First-principles data

Crystal; Space group; Case; Functional; Remark; Result; observed
ZrTe2; -; sheet, +1% uniaxial strain along a shortest lattice vector, other dimensions held; PBE; -; calculated energy gap 0.00 eV; -
Mg2ZrSiO6; R3; on the lattice of Mg2GeSiO6; r2SCAN; -; calculated energy gap 5.53 eV; -
B1 InSb; -; +0.5% biaxial strain in the (001) plane; PBEsol; -; cell volume per atom 27.7 Å3/atom; unstrained InSb (F-43m): volume 34.12 Å³/atom (diffraction)
Ag; -; -; PET-MAD-S 1.6 (machine-learned potential); -; cell volume per atom 17.5 Å3/atom; volume 17.06 Å³/atom (diffraction)
ordered Zr0.5Ti0.5Se2; P2/m, no. 10; -0.5% biaxial strain in the (100) plane; r2SCAN; -; density of states within about 0.2 eV of the Fermi energy 0.141 states/eV per atom; -
ordered GaSe0.75S0.25; -; two-dimensional crystal, +0.5% biaxial strain in its plane; SCAN; -; ionisation energy 6.18 eV; -
ordered AlP0.625As0.375; Pm, no. 6; on the lattice of Ga8P5As3; HSE06@PBE; -; calculated smallest direct gap 2.465 eV; -
NiPdSi; F-43m, no. 216; -; LDA; -; "avg. Fermi velocity vF 7.200 10⁵ m/s; stiffness matrix element C11 207.4 GPa; stiffness matrix element C12 177.3 GPa; stiffness matrix element C44 -7.60 GPa"; -
Al3Co; P4/mmm, no. 123; -; EAM (force field); -; cell volume per atom 15.8 Å3/atom; -
Nb2HfGeO8; Cm, no. 8; -; PBE; -; formation energy per atom -2.54 eV atom⁻¹; -
ordered Si0.125Ge0.875; P-43m, no. 215; -1% biaxial strain in the (110) plane; PBEsol; doubtful: the gap is so narrow that the bands may be crossed or inverted; calculated smallest direct gap 0.392 eV; -
type-VIII clathrate Si; -; at 1.5 GPa; PET-OMAD-S (machine-learned potential); -; cell volume per atom 21.6 Å3/atom; Si (Fd-3m) at ambient pressure: volume 20.02 Å³/atom (298 K, diffraction)
Co4FeCrGe2; R-3m, no. 166; on the lattice of CrFeRh4Ge2; PBEsol; -; maximum atom-resolved spin moment 2.924 μ_B; -
Mg3GeO4; Cm; -; vdW-DF2; doubtful: it includes the strain energy of another functional's geometry; formation energy per atom -2.45 eV atom⁻¹; -
Co7Ti4Ge6; Im-3m, no. 229; -; PBEsol; -; cell volume per atom 12.7 Å3/atom; -
InCuTe2; R3m, no. 160; -0.8% biaxial strain in the (0001) plane; PBEsol; -; "density of states within about 0.2 eV of the Fermi energy 0.137 states/eV per atom; E_strained − E_unstrained 1.379 meV/atom; average in-plane stress (σxx + σyy)/2 (tensile > 0) -0.820 GPa; avg. Fermi velocity vF 4.188 10⁵ m/s"; -